Sn4S5Se3 [R3m], -2.25% uniaxial strain along [1-100]
functional: r²SCAN
mean atomic volume: 24.7 A^3/atom

tetragonal ordered Ba0.5Sr0.5ZrO3 [P4/mmm, #123], -2% (001) biaxial strain
functional: GGA-PBEsol
lattice parameter a: 4.079 Å
lattice constant c: 8.407 Å
crystallographic density Dx: 5.977 g/cm3
avg. NN distance rNN: 2.221 Å
shortest Sr–neighbor distance in the first coordination shell: 2.884 Å
longest Sr–neighbour distance in the first coordination sphere: 2.885 Å

tetragonal BaAg3Ga4 [P4/mmm, #123], at the lattice parameters of BaCu3Ga4
functional: RPBE
calculated band gap: 0.00 eV

monoclinic WTiV2O8 [Pm, #6], [010]–[001] shear strain: +1.8%
functional: SevenNet-0 (machine-learned potential)
strain energy: 0.376 meV per atom
shearing stress (τ): 0.707 GPa

pyrargyrite Ag3SbS3 [R3c], +2.4% biaxial strain in the (0001) plane
functional: LDA
electron effective mass: 0.43 m₀

rock-salt NbC [Fm-3m], +2.25% biaxial strain in the (001) plane
functional: PET-OMat-S (machine-learned potential)
mean atomic volume: 11.8 A^3/atom
experiment: unstrained NbC (Fm-3m): volume = 11.16 Å³/atom (diffraction)

InSe (indium monoselenide), free-standing 2D crystal, uniaxial strain εxx = +4%, x ∥ shortest lattice vector
functional: GGA-PBEsol
CBM depth below vacuum: 3.96 eV

monoclinic ordered In0.25Ga0.25Al0.5P [Cm, #8]
functional: GGA-PBEsol
calculated smallest direct gap: 1.669 eV

orthorhombic CrMoO6 [Amm2, #38]
functional: revTPSS
DOS within ~0.2 eV of EF: 0.131 states/eV per atom

monoclinic Ga3PAs2 [Cm, #8]
functional: SevenNet-l3i5 (machine-learned potential)
mean atomic volume: 22.7 A^3/atom

rhombohedral Zn2Ge2C3 [R3m, #160]
functional: SevenNet-l3i5 (machine-learned potential)
lowest zone-center optical phonon frequency (negative if imaginary): 65.89 cm^-1

trigonal Ba3NiGe5O14 [P321, #150]
functional: PBE+U
mean atomic volume: 14.8 A^3/atom

Fe6CuSn4 [R-3m]
functional: GGA-PBEsol
formation energy: 0.10 eV atom⁻¹

orthorhombic LiC [Immm, #71], under uniaxial strain of +3% in the [001] direction, other dimensions fixed
functional: PET-MAD-S 1.6 (machine-learned potential)
strain energy: 2.642 meV per atom
uniaxial tensile stress (negative in compression): 2.390 GPa

orthorhombic MoPtNi [Imm2, #44]
functional: GGA-PBEsol
mean atomic volume: 13.5 A^3/atom

GeSb2S2Te2, free-standing 2D crystal, ε_biax = -1.6% in plane
functional: rVV10
strain energy: 3.976 meV per atom
mean in-plane stress (σxx + σyy)/2 (negative in compression): -1.964 N/m

wurtzite boron arsenide, +1.2% (0001) biaxial strain
functional: GGA-PBEsol
mean atomic volume: 13.9 A^3/atom
experiment: unstrained BAs (F-43m): volume = 13.63 Å³/atom (diffraction)

monoclinic Cd2As2O7 (cadmium pyroarsenate) [C2/m, #12], at the lattice parameters of Zn2As2O7
functional: PBE+D3(BJ)
directionally averaged hole effective mass (harmonic mean): 1.505 m₀

monoclinic ordered In2S1.5Te1.5 [Cm, #8]
functional: RPBE+D3
remark: doubtful: the gap is so narrow that the bands may be crossed or inverted
calculated band gap: 0.11 eV

orthorhombic Sr2OCl2 [Cmmm, #65]
functional: r²SCAN
electron effective mass: 0.62 m₀

orthorhombic ordered Sn0.25Ge0.5Si0.25O2 [Cmm2, #35]
functional: HSEsol
calculated band gap: 3.99 eV

HfSe2 (hafnium diselenide), free-standing 2D crystal
functional: r2SCAN+rVV10
ionization potential (IP): 5.95 eV

cubic Co3InN [Pm-3m, #221], FM
functional: GGA-PBEsol
mean atomic volume: 10.9 A^3/atom

CuAu-I ordered InGaAs2 [P-4m2], +1.6% biaxial strain in the (001) plane, other dimensions held
functional: GGA-PBEsol
strain energy: 5.136 meV per atom
average in-plane stress (tensile positive): 2.033 GPa